First-principles data

Calculations on SnHgAg<sub>2</sub>S<sub>2</sub>Se<sub>2</sub> (space group P1) with PET-OMAD-S (machine-learned potential) yield a volume per atom of 25.5 A^3/atom.
With PBEsol, we obtain for Pb<sub>2</sub>Na<sub>2</sub>S<sub>3</sub> (space group C2/m) a volume per atom of 28.3 A^3/atom.
Calculations on Hg<sub>2</sub>CdZn<sub>3</sub>S<sub>6</sub> (space group P1) with PBEsol yield a volume per atom of 21.9 A^3/atom.
With PET-OMat-S (machine-learned potential), we obtain for CoZrSi (space group Pnma) a volume per atom of 14.8 A^3/atom.
Calculations on ullmannite-type BiIrSe with HSE06 yield a volume per atom of 20.9 A^3/atom.
Calculations on Ni<sub>2</sub>As (space group Fm-3m) with r2SCAN yield a volume per atom of 13.3 A^3/atom.
Measurements on CaZrO3 (Pnma) find a volume of 12.87 Å³/atom (diffraction). Calculations on orthorhombic perovskite calcium zirconate with rigid-ion Morse (force field) yield a volume per atom of 12.9 A^3/atom.
Calculations on praseodymium arsenate (space group I4<sub>1</sub>/a) with PBEsol yield a volume per atom of 12.5 A^3/atom.
Calculations on Pu<sub>4</sub>S<sub>3</sub>OF<sub>4</sub> (space group I-42m) with PBEsol yield a volume per atom of 18.3 A^3/atom.
With r2SCAN+D3(BJ)-ATM, we obtain for Cd2HgSSe2 (space group Cmc21) a volume per atom of 27.5 A^3/atom.
Calculations on Hf2Fe2Cu (space group C2/c) with r2SCAN+rVV10 yield a volume per atom of 14.9 A^3/atom.
With HSE06, we obtain for Zn<sub>2</sub>HgSSe<sub>2</sub> (space group Imm2) a volume per atom of 24.0 A^3/atom.
Calculations on Al<sub>3</sub>CuPd<sub>4</sub> (space group P4/mmm) with PET-OMAD-S (machine-learned potential) yield a volume per atom of 13.7 A^3/atom.
Calculations on AlAg<sub>2</sub>La<sub>8</sub> (space group C2/m) with PBEsol yield a volume per atom of 29.9 A^3/atom.
With PET-MAD-S 1.6 (machine-learned potential), we obtain for Ag<sub>2</sub>Ta<sub>3</sub> (space group I4/mmm) a volume per atom of 17.5 A^3/atom.
With PBEsol, we obtain for Sn<sub>4</sub>RhLa<sub>2</sub> (space group Amm2) a volume per atom of 26.0 A^3/atom.
Calculations on In<sub>3</sub>Zr<sub>5</sub> (space group Fmmm) with PET-OMAD-S (machine-learned potential) (remark: doubtful: it relaxed to a cell whose proportions differ from the given one's by over 8%) yield a volume per atom of 21.6 A^3/atom.
Calculations on Ni<sub>4</sub>Ti<sub>2</sub>ZrHfSi<sub>4</sub> (space group Cm) with PBEsol yield a volume per atom of 14.3 A^3/atom.
Calculations on RuWNiCuAl4 (space group Fmm2) with r2SCAN yield a volume per atom of 13.4 A^3/atom.
With PBEsol, we obtain for Ni<sub>7</sub>Ca<sub>3</sub>Si<sub>2</sub> (space group R-3m) a volume per atom of 14.3 A^3/atom.
Calculations on HfTiTa2Ge2 (space group I4mm) with HSE06 yield a volume per atom of 17.7 A^3/atom.
Experiment gives In2Ge2O7 (C2/m) a volume of 12.54 Å³/atom (diffraction). Calculations on indium germanate (space group Fd-3m) with TM yield a volume per atom of 10.7 A^3/atom.
In the lab, ZnS (P63mc) shows a volume of 19.81 Å³/atom (diffraction). Calculations on ZnS (space group C222) with r2SCAN+D3(BJ) yield a volume per atom of 17.5 A^3/atom.
Calculations on W<sub>3</sub>V<sub>2</sub>Ti<sub>2</sub> (space group R-3m) with PET-OMat-S (machine-learned potential) yield a volume per atom of 15.4 A^3/atom.